Computed values

Q: What does PET-MAD-S 1.6 (machine-learned potential) give for TaNb3N4 (P-6m2) (+1.6% uniaxial strain along [11-20], other dimensions held)?
A: The energy relative to the unstrained structure is 3.814 meV atom⁻¹ and the uniaxial stress (tension positive) is 7.138 GPa.

Task: estimate the vdW-DF result for ZnO (P42/mnm).
Answer: average volume per atom 13.4 A^3/atom
Experimentally, ZnO (P63mc) has a volume of 11.90 Å³/atom (298 K, diffraction).

Q: What does PET-OMat-S (machine-learned potential) give for monoclinic AlGaN2 (Cm)?
A: The average volume per atom is 11.2 A^3/atom.

Task: estimate the PBEsol+D3(BJ) result for tetragonal BiBaO2Br (I4mm) (uniaxially strained by +2% along [110]).
Answer: energy relative to the unstrained structure 2.905 meV atom⁻¹ and uniaxial stress (tension positive) 2.180 GPa

Task: estimate the PBE result for Hf3SnO8 (Amm2).
Answer: m_h* (harmonic average over directions) 1.491 mₑ

Task: estimate the Stillinger-Weber (force field) result for trigonal HgZn3STe3 (P3m1) (remark: without LO-TO splitting).
Answer: top zone-centre optical mode 398 cm⁻¹

Q: What does PBE+rVV10L give for PbAl2ZrO6 (I-42m)?
A: The computed energy band gap is 1.93 eV.

Task: estimate the LDA result for monoclinic Ni5Pd2 (C2/m) (ferromagnetically ordered).
Answer: magnetic moment per atom 0.56 μ_B/atom

Task: estimate the optB86b-vdW result for Sn2SbBr (Amm2) (at 1.5 GPa).
Answer: density of states within about 0.2 eV of the Fermi energy 0.320 states/eV per atom and mean carrier speed at the Fermi energy 5.601 10⁵ m/s

Task: estimate the EAM (force field) result for L12 triiron aluminide.
Answer: average volume per atom 13.4 A^3/atom

Task: estimate the PBE result for monoclinic TiSi2O6 (C2) ((001) plane strained biaxially by -1.5%).
Answer: computed energy band gap 4.21 eV

Task: estimate the revPBE+D3(BJ) result for wurtzite indium monoantimonide (P63mc) ((11-20) plane strained biaxially by +1%, remaining dimensions unchanged).
Answer: energy relative to the unstrained structure 2.048 meV atom⁻¹ and mean in-plane stress σ_∥ (positive = tensile) 0.965 GPa

Q: What does PBEsol give for tetragonal Ta5Ge3 (I4/mcm) ((001) plane strained biaxially by +1%, remaining dimensions unchanged)?
A: The computed energy band gap is 0.00 eV.
Measurements on unstrained Ta5Ge3 (α, I4/mcm) find a band gap of 0 eV (metallic, no gap).

Task: estimate the PBEsol result for tetragonal NbZrC2 (P4/mmm).
Answer: average volume per atom 11.8 A^3/atom

Q: What does AM05 give for tetragonal chromium disilicide (CrSi2) (I4/mmm) (remark: doubtful)?
A: The density of states within about 0.2 eV of the Fermi energy is 0.114 states/eV per atom.

Task: estimate the PBE+D3(BJ) result for hexagonal titanium disulphide (TiS2) (P63mc).
Answer: density of states within about 0.2 eV of the Fermi energy 0.180 states/eV per atom